DFT results

formula, symmetry, system, method, remark, result, expt.
Mn2CoSn, F-43m, -, DFT-PBEsol, doubtful, mean density of states in a window of roughly ±0.2 eV centred on EF 1.059 states/eV per atom; mean Fermi velocity ⟨vF⟩ 1.019 10⁵ m/s; spin polarisation of the electronic states near the Fermi level 86.65 %; maximum spin magnetic moment on a single atom 2.855 μB, -
Sc4ZrCd5, P4/mmm, -, M06-SX, -, calculated electronic band gap 0.0 eV, -
In4NAs3, Pmm2, +1.5% isotropic strain within the (001) plane, DFT-PBEsol, -, calculated electronic band gap 0.0 eV, -
NiO, Fm-3m, -, revTPSS, not the ground state, net magnetization 1.0 Bohr magnetons per atom, -
BaAg4Sb2, R-3m, -, PET-MAD-S 1.6 (machine-learned potential), without LO-TO splitting, highest-frequency Γ mode without LO–TO splitting 132 cm⁻¹, -
ZnBiP, P3m1, -, DFT-HSE06, -, mean density of states in a window of roughly ±0.2 eV centred on EF 0.310 states/eV per atom; mean Fermi velocity ⟨vF⟩ 9.074 10⁵ m/s, -
Co6InO8, Fm-3m, -, DFT-PBEsol, -, mean density of states in a window of roughly ±0.4 eV centred on EF 1.033 states/eV per atom; spin polarisation of the electronic states near the Fermi level -94.47 %; maximum spin magnetic moment on a single atom 1.101 μB, -
Co4NiAl5, P4/mmm, -, EAM (force field), -, volume 13 A^3/atom, -
Sr2HfTiSe6, P4mm, under an applied pressure of 0.5 GPa, WC, -, calculated electronic band gap 0.0 eV, -
Hf3Zr3PtPd, R3, -, optPBE-vdW, -, heat of formation -0.4 eV per atom, -
In5GaP4Sb2, Pmm2, -, PBEsol+D3(BJ), doubtful: it includes the strain energy of another functional's geometry, heat of formation -0.1 eV per atom, -
Te, Pm-3m, under an applied pressure of 1.5 GPa, PBEsol+D3(BJ), -, volume 29 A^3/atom, Te (P3121) at ambient pressure: volume 33.94 Å³/atom (diffraction)
Y2Co4Si3P, P4mm, no spin, SOGGA, -, volume 14 A^3/atom, -
MnOsSi2, P2_1, under an applied pressure of 3 GPa, DFT-PBEsol, -, volume 12 A^3/atom, -
Ge3SeTe2, P3m1, -, DFT-PBEsol, -, minimum optical phonon frequency ω_min at the Γ point (imaginary modes negative) 64.68 cm⁻¹, -
UIrGa5, P4/mmm, under uniaxial strain of +1% in the [100] direction, SevenNet-0 (machine-learned potential), without LO-TO splitting, highest-frequency Γ mode without LO–TO splitting 218 cm⁻¹, -